Simulation summary

PbCd4S3Se2 [C2/m, no. 12]; PET-MAD-S 1.6 (machine-learned potential); energy of formation -0.7 eV/atom
Ti3HfCN3 [P4/mmm]; WC (remark: doubtful: it includes the strain energy of another functional's geometry); energy of formation -1.8 eV/atom
Pb2Bi2STe4 [R3m, no. 160]; rVV10; energy of formation -0.3 eV/atom
L12 AlPt3; HSE06 hybrid DFT; energy of formation -0.8 eV/atom; vs measured: AlPt3 (P4/mbm): formation enthalpy -280 kJ/mol (quoted from the de Boer 1988 and Pretorius 1991 compilations)
Mg2CdHgTe4 [Pm]; DFT (PBEsol); energy of formation -0.5 eV/atom
Nb4CN3 [Fmm2, no. 42]; MACE-MPA-0 (machine-learned potential); energy of formation -0.8 eV/atom
CaIr3B [Pm-3m, no. 221]; DFT (PBEsol); energy of formation -0.3 eV/atom
FrLiCuPo2 [I-4m2, no. 119]; rev-vdW-DF2 (remark: doubtful: it includes the strain energy of another functional's geometry); energy of formation -0.5 eV/atom